{"compound": "cubic AgI (silver monoiodide)", "space_group": "F-43m, cubic", "method": "r2SCAN+rVV10", "theoretical direct band gap [eV]": 1.74, "experiment": "band gap 2.8 eV (zincblende)"}
{"compound": "GdAgGe", "space_group": "P-62m", "method": "r2SCAN0", "lattice parameter a [Å]": 7.194, "cell length c [Å]": 4.244, "experiment": "a = 7.154, c = 4.237 Å (single crystal, single-crystal X-ray diffraction)"}
{"compound": "α-tin(II) selenide", "space_group": "Pnma, orthorhombic", "method": "r2SCAN0", "formation enthalpy [eV atom⁻¹]": -0.4, "experiment": "formation enthalpy -91 kJ/mol"}
{"compound": "β-triniobium octabromide", "method": "r2SCAN+rVV10", "formation enthalpy [eV atom⁻¹]": -1.1}
{"compound": "CeCo3B2", "space_group": "P6/mmm", "method": "LDA", "Ce spin moment [μ_B]": 0.00, "Co spin moment [μ_B]": 0.00}
{"compound": "akimotoite (magnesium metasilicate)", "space_group": "R-3, rhombohedral", "method": "B3LYP", "isotropic modulus of rigidity [GPa]": 126, "aggregate Young's modulus [GPa]": 313, "aggregate Poisson's ratio": 0.243, "stiffness matrix element C11 [GPa]": 453, "stiffness matrix element C12 [GPa]": 149, "stiffness matrix element C13 [GPa]": 72.0, "experiment": "shear modulus 132 GPa (single crystal, Brillouin spectroscopy at room conditions), Poisson's ratio 0.24 (akimotoite), C11 472 GPa (ilmenite, single crystal), C12 168 GPa (ilmenite, single crystal), C13 70 GPa (ilmenite, single crystal); MgSiO3 (phase not stated): Young's modulus 90 GPa (ceramic)"}
{"compound": "monoclinic ZnB12O24H10", "space_group": "P2_1/c, monoclinic", "method": "PBE0", "formation enthalpy [eV atom⁻¹]": -2.0}
{"compound": "terbium iron garnet (TbIG)", "method": "PBE", "bulk modulus K [GPa]": 147}
{"compound": "BaMn2As2", "space_group": "I4/mmm", "method": "r2SCANh", "lattice parameter a [Å]": 4.199, "cell length c [Å]": 13.562, "experiment": "a = 4.154, c = 13.415 Å (tetragonal ThCr2Si2-type, 10 K, neutron powder diffraction)"}
{"compound": "trigonal trimagnesium dibismuthide", "method": "rVV10", "lattice parameter a [Å]": 4.728, "cell length c [Å]": 7.497, "experiment": "a = 4.675, c = 7.416 Å (α (low-temperature), La2O3 type)"}
{"compound": "cubic potassium trifluoromanganate", "method": "vdW-DF2", "stiffness matrix element C33 [GPa]": 104, "stiffness matrix element C44 [GPa]": 23.8, "stiffness matrix element C66 [GPa]": 23.8, "experiment": "C44 27.27 GPa (perovskite, 293 K, sound velocity)"}
{"compound": "cubic C (carbon)", "space_group": "Fd-3m, cubic", "method": "RPBE", "stiffness matrix element C33 [GPa]": 1027, "stiffness matrix element C44 [GPa]": 544, "stiffness matrix element C66 [GPa]": 544, "experiment": "C44 550 GPa (diamond, single crystal, 298 K)"}
{"compound": "cubic Er3Al5O12 (erbium aluminium garnet)", "space_group": "Ia-3d, cubic", "method": "r2SCAN0", "atomic volume [Å^3/atom]": 10, "experiment": "volume 10.78 Å³/atom (293 K, diffraction)"}
{"compound": "cubic Cr23C6", "space_group": "Fm-3m, cubic", "method": "BEEF-vdW", "lattice parameter a [Å]": 10.558, "experiment": "a = 10.625 Å (cubic, reaction layer in SiC/Cr diffusion bond, X-ray diffraction)"}
{"compound": "bromargyrite (silver monobromide)", "method": "r2SCAN+D3", "P-wave velocity [km s⁻¹]": 3.10, "transverse speed of sound [km s⁻¹]": 1.28, "Debye temperature TD [K]": 147, "experiment": "longitudinal speed of sound 3.06 km/s (low temperature, LA phonon velocity near zone centre), Debye temperature 140 K (calorimetric)"}
{"compound": "BiTeI", "space_group": "P3m1", "system": "on the r2SCAN+rVV10 structure", "method": "HSE06, changed by as much as spin-orbit coupling changes the semilocal one", "theoretical Eg [eV]": 0.6, "experiment": "optical gap 0.39 eV (295 K, absorption)"}